Computed values

HSE predicts that hexagonal MnGa2Al6 (P-62m) has a calculated energy gap of 0.00 eV.

GGA-PBEsol predicts that monoclinic La4As2SbBi (P2/m) (+2.4% uniaxial strain along [100]) has a density of states N(E) averaged over approximately E_F ± 0.2 eV of 0.157 states/eV per atom, a total energy per atom referenced to zero strain of 3.689 meV/atom and a longitudinal stress in uniaxial tension (+) or compression (−) of 1.630 GPa.

GGA-PBEsol predicts that cubic ordered Si0.5Sn0.5 (F-43m) (-0.75% biaxial strain in the (111) plane) has a mean atomic volume of 26.7 Å^3/atom.

r²SCAN predicts that orthorhombic AgZn5 (Cmmm) (+2.4% biaxial strain in the (001) plane, other dimensions held) has a density of states N(E) averaged over approximately E_F ± 0.2 eV of 0.284 states/eV per atom and an average in-plane stress (tensile positive) of 4.310 GPa.

GGA-PBEsol predicts that zinc-blende GaN (F-43m) has a calculated minimum direct energy gap of 1.727 eV. Experimentally, it has a band gap of 3.23 eV (zincblende, direct, modulated photoreflectance).

r2SCAN+rVV10 predicts that monoclinic TiRh2Al5 (Cm) (on the lattice of TiNi2Al5) has a density of states N(E) averaged over approximately E_F ± 0.2 eV of 0.487 states/eV per atom.

r2SCAN+D3(BJ)-ATM gives cubic Ba2RuZnO6 (Fm-3m) (remark: not the ground state) a heat of formation of -2.10 eV per atom.

HSE12 gives ScInSe3 (P21/m) a calculated minimum direct energy gap of 2.133 eV.

GGA-PBEsol predicts that triclinic LiB3S5 (P1) has a reciprocal of the direction-averaged inverse hole effective mass of 1.247 m_0.

OFR2 predicts that cubic NbMnRhAl (F-43m) has a heat of formation of -0.53 eV per atom.

r²SCAN predicts that tetragonal Nb4VRh5 (P4/mmm) (+1.5% biaxial strain in the (001) plane) has a mean atomic volume of 15.4 Å^3/atom.

GGA-PBEsol predicts that monoclinic Sr2Sn3O8 (C2/m) has a mean atomic volume of 14.9 Å^3/atom.

r²SCAN gives NpAl2 (Fd-3m) a density of states N(E) averaged over approximately E_F ± 0.2 eV of 0.786 states/eV per atom, a spin polarisation near the Fermi level of 37.65 % and a maximum site-projected spin moment of 3.901 μB. Experiment gives it an ordered moment of 1.5 μB (cubic Laves phase (MgCu2 type), for Np, neutron diffraction or Mössbauer).

MS0 gives Ba2AuAg3Ge4 (P-4m2) (at 3 GPa) a calculated energy gap of 0.00 eV.

MACE-MPA-0 (machine-learned potential) predicts that rhombohedral perovskite LaAlO3 has a mean atomic volume of 11.2 Å^3/atom. Experimentally, LaAlO3 (R-3c) has a volume of 11.05 Å³/atom (diffraction).

MACE-MPA-0 (machine-learned potential) gives monoclinic AgBi3O6 (P2/m) a lowest zone-centre optic mode frequency (negative when imaginary) of 50.20 cm⁻¹.

TM predicts that Hf6ZnBi2 (P-62m) has a density of states N(E) averaged over approximately E_F ± 0.2 eV of 0.431 states/eV per atom.

DFT-LDA predicts that trigonal HfNbSi2C4 (P3m1) has a density of states N(E) averaged over approximately E_F ± 0.2 eV of 0.374 states/eV per atom.

DD-PBE0 predicts that trigonal Li2Ti7Nb6O30 (P3) (-4.5% uniaxial strain along [1-100], other dimensions held) has a calculated energy gap of 4.14 eV.

rVV10 gives C8H18N2Te4 (C2/m) a heat of formation of 0.01 eV per atom.

GGA-PBEsol gives tetragonal HoSe (I4/mmm) (+2% uniaxial strain along [100]) a total magnetic moment per atom of 0.00 Bohr magnetons per atom.

r2SCAN+D4 predicts that ZnTe (R3m) has a calculated minimum direct energy gap of 1.878 eV. Experiment gives ZnTe (F-43m) a band gap of 2.2 eV (approximate).

HSE gives cubic SnP (remark: without LO-TO splitting) a maximum zone-center phonon frequency (no LO-TO splitting) of 116 cm⁻¹.

r2SCAN+rVV10 predicts that monoclinic ordered VMoSe1.5Te2.5 (Cm) (at 8 GPa) has a mean atomic volume of 20.6 Å^3/atom.